compound	space group	system	theory	remark	result	measured
Sn2GeSeTe2	P3m1	-	DFT-PBE	-	volume 29.9 Å³ per atom	-
In2Al2GaAs4Sb	Cm	-	DFT-PBEsol	-	energy of formation -0.24 eV per atom	-
AlAs2Ga4PSb2	Cm	-	HSE06@PBE	-	computed band gap 0.83 eV	-
cesium triiodide (CsI3)	Pnma	-	MACE-MPA-0 (machine-learned potential)	-	volume 53.7 Å³ per atom	volume = 47.45 Å³/atom (diffraction)
Co3IrPd	P2/m	-	RPBE	doubtful: it includes the strain energy of another functional's geometry	energy of mixing from Ir2Co3 and Pd2Co3 in the R-3m structure 29.27 meV/atom	-
HfSiO4	Pmn21	(100) surface, 8.9 Å film	revPBE	doubtful: it includes the strain energy of another functional's geometry	surface energy 0.70 J/m²	-
SnGe7Si4	P3m1	neutral Si vacancy (site 3 of 4), 48-atom cell, from the pure elements	optB86b-vdW	doubtful: it includes the strain energy of another functional's geometry	defect formation energy 1.29 eV	-
B6N5P	R3	B_P^×, 48-atom supercell	DFT (r2SCAN)	-	mean outward shift of the defect site's first shell of neighbours -0.087 Å; largest shift of a host atom 0.107 Å	-
Ge3Hf3N8	R3	N_i^×, 28-atom supercell	DFT-PBE	-	net spin moment of the cell 1 μB; largest spin moment on one atom 0.357 μB	-
B27 titanium monosilicide(1 0 0) slab	-	t_film = 6.5 Å	DFT (r2SCAN)	doubtful: it includes the strain energy of another functional's geometry	surface energy 2.40 J/m²	-
AlRh3	P63/mmc	Al_Rh^×, 24-atom supercell	DFT (LDA)	-	density of states within about 0.4 eV of the Fermi level 0.969 states/eV per atom	-
Ga3SbS4	I4/mmm	-	MACE-MPA-0 (machine-learned potential)	-	energy of formation -0.29 eV per atom	-
Mg2GeO4	Fd-3m	neutral Mg vacancy, 28-atom cell	BLYP+D3	-	net spin moment of the cell 2 μB; largest spin moment on one atom 0.338 μB	-
Nb3Ta	Fm-3m	-	DFT (r2SCAN)	-	density of states within about 0.4 eV of the Fermi level 1.338 states/eV per atom; energy of mixing from Nb and Ta in the Im-3m structure 4.797 meV/atom	-
strontium subnitride (Sr2N)	R-3m	(11-20) facet, t_film = 9.5 Å	r2SCAN+D3(BJ)	-	density of states within about 0.2 eV of the Fermi level 0.354 states/eV per atom	-
GeO4Si	P-421m	Ge_Si^×, 24-atom supercell	PBEsol+D3(BJ)	-	computed widest gap near the Fermi level 2.892 eV; computed gap between filled and empty levels 2.892 eV	-
GeIn2Te4	R3m	freestanding sheet, number of layers: 1	DFT (LDA)	doubtful	work function 5.32 eV	-
zirconium dioxide (ZrO2)	-	thin film exposing the (100) face, thickness ~7 Å, Se replacing the outermost O atoms	DFT-PBEsol	-	electron affinity 5.26 eV	-
NbS2Se2W	P3m1	V_W^×, 24-atom cell, chemical potentials of the pure elements	PBE+D3(BJ)	-	defect formation energy 5.20 eV	-
Ga4In4S3Se5	Pm	-	DFT (LDA)	-	volume 25.0 Å³ per atom	-
lead(II) selenide (PbSe)	-	thin film exposing the (110) face, thickness ~15 Å, Sn replacing the outermost Pb atoms	DFT-PBEsol	-	computed band gap 0.00 eV	-
tin(II) sulfide (SnS)	Pnma	(0 1 0) facet, t_film = 8.1 Å	DFT-PBEsol	-	mean distance to the nearest neighbour 2.553 Å; distance between the film's outermost nuclei 5.899 Å; shortest distance between two atoms 2.509 Å	-
MgZnSn2O6	Pmc21	-	HSE06@PBE	-	computed band gap 2.99 eV	-
MgO2Zn	C2	Ga_Zn (site 3 of 3), 1 of 9 replaced	DFT-PBEsol	-	computed widest gap near the Fermi level 1.624 eV; computed gap between filled and empty levels 0.000 eV	Mg0.5Zn0.5O (alloy): band gap = 4.5 eV (film)
orthorhombic tungsten diphosphide	-	-	DFT-PBE	-	density of states within about 0.2 eV of the Fermi level 0.184 states/eV per atom	-
monoclinic LiO2Y	-	-	PBE0@PBE	-	computed widest gap near the Fermi level 6.490 eV; computed gap between filled and empty levels 6.490 eV	-
N2TaV(1 0 0) slab	Imm2	t_film = 8.5 Å	MACE-MPA-0 (machine-learned potential)	-	surface energy 2.02 J/m²	-
In3PAsSb	Imm2	(010) surface, 8.9 Å film	hybrid DFT (HSE06)	-	computed band gap 1.27 eV	-
InK2NaP2	C2/c	Pb_In, 1 of 4 replaced	DFT-PBE	-	lattice constant a 9.493 Å; lattice constant b 15.11 Å; lattice constant c 6.698 Å; mean distance from the doped site to its 4 nearest neighbours 2.799 Å; change in volume per atom 1.989 %	-
La4MgO8Zn	Cmmm	-	revTPSS	doubtful: it includes the strain energy of another functional's geometry	energy of formation -3.00 eV per atom	-
AlAsGa2P2(11-20) slab	P3m1	t_film = 7.8 Å	DFT-PBEsol	-	computed band gap 1.08 eV	-
manganese phosphide (MnP)	Pnma	(0 0 1) facet, t_film = 5.8 Å	PET-OMat-S (machine-learned potential)	-	surface energy 1.84 J/m²	-